{"compound": "MnAs2O6", "space_group": "P-31m", "system": "-1.6% uniaxial strain along [11-20]", "method": "PBE", "atomic volume [Å³/atom]": 10.8}
{"compound": "Ti2S3Se", "space_group": "No. 156", "method": "rev-vdW-DF2", "atomic volume [Å³/atom]": 19.9}
{"compound": "Cs2ClBr", "space_group": "P4mm", "method": "LDA", "atomic volume [Å³/atom]": 32.3}
{"compound": "GeSiCSn", "space_group": "No. 160", "system": "uniaxially strained by -1% along [0001]", "method": "LDA", "atomic volume [Å³/atom]": 17.6}
{"compound": "Al2PAs", "space_group": "No. 115", "method": "GFN1-xTB (tight binding)", "atomic volume [Å³/atom]": 21.5}
{"compound": "TaTiSiGe", "space_group": "No. 25", "system": "uniaxially strained by +1% along [010]", "method": "PBEsol", "atomic volume [Å³/atom]": 15.5}
{"compound": "CSi2", "space_group": "No. 164", "method": "LDA", "atomic volume [Å³/atom]": 14.7}
{"compound": "MgZnO2", "space_group": "Cm", "system": "Cm order with 56% unlike pairs", "method": "PBEsol", "atomic volume [Å³/atom]": 11.9}
{"compound": "tantalum platinum telluride (TaPtTe4)", "space_group": "No. 10", "method": "PBE+D3(BJ)", "atomic volume [Å³/atom]": 26.0}
{"compound": "zirconium titanium hydride (ZrTiH4)", "space_group": "No. 12", "method": "PBE", "atomic volume [Å³/atom]": 8.3}
{"compound": "fcc metallic rhodium", "method": "revPBE", "atomic volume [Å³/atom]": 14.2, "observed": "volume = 13.75 Å³/atom (diffraction)"}
{"compound": "hafnium zirconium titanium oxide (Hf2ZrTiO8)", "space_group": "No. 38", "method": "MACE-MPA-0 (machine-learned potential)", "atomic volume [Å³/atom]": 11.2}
{"compound": "zirconium tantalum carbide (Zr2Ta3C5)", "space_group": "No. 12", "method": "MACE-MPA-0 (machine-learned potential)", "atomic volume [Å³/atom]": 11.9}
{"compound": "magnesium copper oxide (MgCu3O4)", "space_group": "No. 38", "method": "rev-vdW-DF2", "atomic volume [Å³/atom]": 11.6}
{"compound": "HfZr7N8", "space_group": "I4/mmm", "system": "+2% uniaxial strain along [100]", "method": "PET-OMat-S (machine-learned potential)", "atomic volume [Å³/atom]": 12.2}
{"compound": "TlBPAs", "space_group": "No. 160", "method": "PBE", "atomic volume [Å³/atom]": 21.1}